Simulation summary

[HSE06] downeyite (SeO₂): calculated smallest direct band-gap energy Eg,dir = 5.60 eV
[HSE06 with spin-orbit coupling] Zn₂In₂S₅ (R3m, #160), geometry from r2SCAN plus rVV10 nonlocal correlation: calculated smallest direct band-gap energy Eg,dir = 0.84 eV; vs lab value: band gap 2.65 eV (IIIa, 77 K, direct, E perpendicular to c, reflection)
[mTASK] Bi₂CdS₄ (C2/m, #12), geometry from r2SCAN plus rVV10 nonlocal correlation: calculated smallest direct band-gap energy Eg,dir = 2.61 eV
[DD-r2SCANH with spin-orbit coupling] BaCrO₄ (Pnma, #62), r2SCAN-optimized structure: calculated smallest direct band-gap energy Eg,dir = 5.77 eV; vs lab value: band gap 2.63 eV (powder, UV-visible diffuse reflectance)
[HISS] LiH (Fm3̄m, #225), r2SCAN-optimized structure: calculated smallest direct band-gap energy Eg,dir = 4.60 eV
[B3LYP] LiCuVO4 (Imma): calculated smallest direct band-gap energy Eg,dir = 3.65 eV; vs lab value: optical gap 2.15 eV (single crystal, along b, ellipsometry on cooling)
[HSE06, corrected for spin-orbit coupling] Tl₂Hg₃Se₄ (C2/c, #15): calculated smallest direct band-gap energy Eg,dir = 2.19 eV; vs lab value: optical gap 1.57 eV (at an unstated temperature)
[QSGW with the vertex] zircon-type YAsO₄ (I4₁/amd, #141), r2SCAN-optimized structure: calculated smallest direct band-gap energy Eg,dir = 7.93 eV
[r2SCAN] Cs₂SnI₆ (Fm3̄m, #225): calculated smallest direct band-gap energy Eg,dir = 0.42 eV
[RPBE] Hg₇InS₆Cl₅ (P1̄, #2) (remark: it relaxed far from the starting structure): calculated smallest direct band-gap energy Eg,dir = 1.52 eV
[CAM-B3LYP] alpha-CoI₂ (P3̄m1, #164), cell and atomic positions from r²SCAN+U+rVV10: calculated smallest direct band-gap energy Eg,dir = 5.49 eV
[r2SCANh] Y3Sc2Al3O12 (Ia-3d): calculated smallest direct band-gap energy Eg,dir = 5.88 eV; vs lab value: band gap 6.0 eV (garnet, 298 K)